DD-r²SCANH with spin-orbit coupling gives BaH₂ (barium dihydride) in P4₂/mnm, No. 136 a theoretical band gap of 4.19 eV.
r²SCAN+D4 gives GaTe₂S₄Cl₃ in P1̄, No. 2 a formation energy of -0.52 eV per atom.
PBE predicts that La2ZnSi3 in P6/mmm has a density of 5.41 g/cm³, a cohesive energy of 4.57 eV/atom and a states at Fermi level of 0.30 per eV per atom.
r2SCAN gives MgAu4Sn5 in P3m1 a theoretical band gap of 0.00 eV.
r²SCAN+rVV10 gives LuAlSe3 in P21/m a net magnetic moment of 0.00 μB per atom.
r²SCAN+rVV10 predicts that VS2Br2 in C2/m has a largest atomic moment of 1.07 μB, a magnetisation of 0.00 T and a lead of parallel spins over the best other order of -124 meV per magnetic atom.
PBE gives zirconium nickel stannide half-Heusler a volume of 19.4 Å³ per atom. When it is measured, the volume is 18.91 Å³/atom (diffraction).
r2SCAN predicts that InPS4 in I-4 has a net magnetic moment of 0.00 μB per atom.
r²SCAN+rVV10 gives V₂O₃(OH)₂ in C2/m, No. 12 a density of 3.62 g/cm³, an energy above competing phases of 50 meV/atom and a cohesive energy of 5.29 eV/atom.
r²SCAN+rVV10 predicts that TlCuFe₂O₄ in R3̄, No. 148 has a density of 5.71 g/cm³, an energy above competing phases of 141 meV/atom and a cohesive energy of 4.65 eV/atom.
r²SCAN+U predicts that MnCrGeO6 in Amm2 (remark: the magnetic order is undecided) has a largest atomic moment of 2.59 μB, a magnetisation of 0.00 T, a size of the spin polarisation at Fermi level of 0.0 % and a lead of parallel spins over the best other order of -7 meV per magnetic atom.
r²SCAN+rVV10 predicts that La₂MoO₆ in I4̄2m, No. 121 has a net magnetic moment of 0.00 μB per atom.
r2SCAN gives PmMg₁₅Sn₈ in F4̄3m, No. 216 a density of 3.81 g/cm³, an energy above competing phases of 47 meV/atom and a states at Fermi level of 0.20 per eV per atom.
r²SCAN+rVV10 predicts that Rb3Mo2Cl9 in R3m has a formation energy of -1.78 eV per atom.
PBE gives La₃Mn₂I in P6̄2m, No. 189 a volume of 31.5 Å³ per atom.
r2SCAN predicts that LuAg₂Si₂ in I4/mmm, No. 139 has a density of 8.30 g/cm³, an energy above competing phases of 40 meV/atom, a cohesive energy of 4.20 eV/atom and a states at Fermi level of 0.18 per eV per atom.